DFT results

DFT (LDA) run on α-AgSbS2 (C2/c, monoclinic), initial structure: C2/c finished: V/N = 21.5 Å^3/atom; vs lab value: volume = 23.17 Å³/atom (diffraction)
MS-PBEl run on C2N2S3 (Pnma), on the lattice of C2N2Se3 finished: electron band mass = 0.97 mₑ
SevenNet-l3i5 (machine-learned potential) run on Cd3Cu2O5 (Immm, orthorhombic) (remark: without LO-TO splitting) finished: highest phonon wavenumber at q = 0 (without LO–TO splitting) = 645 cm^-1
DFT-PBEsol run on LaLuO3 (P3m1, trigonal), +1.5% strain along [11-20], no Poisson relaxation (remark: doubtful) finished: direction-averaged hole mass m_h (harmonic mean) = 1.153 mₑ
DFT-PBEsol run on Mg2GaVO6 (R3, rhombohedral) finished: static dielectric constant κ = 19.9
DFT-PBEsol run on scheelite-type YVO4 (I41/a), -1.5% uniaxial strain along [001] finished: V/N = 11.5 Å^3/atom; vs lab value: unstrained YVO4 (I41/amd): volume = 13.28 Å³/atom (diffraction)
PET-OMat-S (machine-learned potential) run on RuAu4Cu3 (Pmmm, orthorhombic) finished: lowest optical-branch frequency at the BZ center (negative for an imaginary mode) = -33.12 cm^-1
DFT-r2SCAN run on Ba4Zr3TiO12 (P4/mmm, tetragonal), 6 GPa finished: relative change in volume ΔV/V_0 = -3.297 %